Compound, Space group, Theory, Remark, Average volume per atom [Å3/atom], observed
Ti2CoCu intermetallic, "Fm-3m, #225", r2SCAN meta-GGA, -, 13.5, -
gold tin arsenide AuSnAs, "P3m1, #156", DFT (PBEsol), -, 21.4, -
Ni5Al3 intermetallic, "Cmmm, #65", SevenNet-0 (machine-learned potential), -, 11.7, -
LaCo2Pt3 intermetallic, "Cmmm, #65", DFT (PBEsol), -, 16.7, -
CaBe2Ge2-type As2CeNi2, -, MACE-MPA-0 (machine-learned potential), -, 16.7, -
CdGaGeInN4, "I-4, #82", vdW-DF2, -, 14.6, -
AtBa2NaO6, "Fm-3m, #225", DFT (PBEsol), -, 15.1, -
Pt5Se4, P21/c, PET-MAD-S 1.6 (machine-learned potential), -, 18.8, volume = 18.35 Å³/atom (diffraction)
Ta10Nb3, P-1, r2SCAN meta-GGA, -, 18.1, -
Ba4GeTeI2, P2/m, SevenNet-l3i5 (machine-learned potential), -, 45.6, -
TiNbRuAl5 intermetallic, "P4/mmm, #123", DFT (PBEsol), -, 15.1, -
zirconium titanium selenide Zr3TiSe8, "R-3m, #166", rVV10, -, 25.9, -
sodium titanium nickel sulfide Na2TiNi2S4, "C2/m, #12", DFT (PBEsol), -, 16.3, -
Ba4SSi2Te7, "Pm, #6", DFT (PBEsol), -, 36.0, -
manganese niobium germanide Mn2NbGe, "Ama2, #40", PET-OMat-S (machine-learned potential), -, 13.8, -
ZrTi3Pt4Pd8 intermetallic, "I4/mmm, #139", PET-OMAD-S (machine-learned potential), -, 14.9, -
Bi3O4Se2Y, "Amm2, #38", SG4, -, 17.8, -
Ga3Ge2PtSc2Y, "Amm2, #38", SevenNet-0 (machine-learned potential), -, 18.6, -
Fe4Pt3Pd2, C2/m, EAM (force field), -, 13.1, -
La3NiPt2Sn2Zn, "Amm2, #38", MACE-MPA-0 (machine-learned potential), -, 23.0, -
Ir3Rh3Al2, Pmmm, DFT (PBEsol), -, 13.7, -
CoNi2Cu intermetallic, "R-3m, #166", r2SCAN meta-GGA, -, 10.8, -
SrCa2N2, P-3m1, DFT (PBEsol), -, 18.1, -
lithium aluminum selenide LiAlSe2, "I-42d, #122", TM, -, 22.6, -
O3PbS, "P2_1/m, #11", DFT (PBEsol), -, 14.5, volume = 14.77 Å³/atom (diffraction)
Ni2Cu2Al3 intermetallic, "I4mm, #107", PET-OMat-S (machine-learned potential), -, 12.4, -
L12 TiCo3, Pm-3m, DFT (PBEsol), doubtful: the cell isn't fully relaxed, 11.1, volume = 11.38 Å³/atom (diffraction)
InTe, C2/m, r2SCAN+D3(BJ), -, 36.1, InTe (Fm-3m): volume = 29.22 Å³/atom (diffraction)
BiO6Sb2Y6, "Fmmm, #69", DFT (PBEsol), doubtful: it relaxed to a cell whose proportions differ from the given one's by over 8%, 19.2, -
lithium oxide LiO2, "Pbca, #61", r2SCAN meta-GGA, -, 9.3, LiO2 (Fm-3m): volume = 8.59 Å³/atom (diffraction)
MgSeTe3Zn3, "Cm, #8", r2SCAN meta-GGA, -, 28.2, -
NiAs-type STi, -, r2SCAN meta-GGA, -, 14.9, volume = 15.18 Å³/atom (diffraction)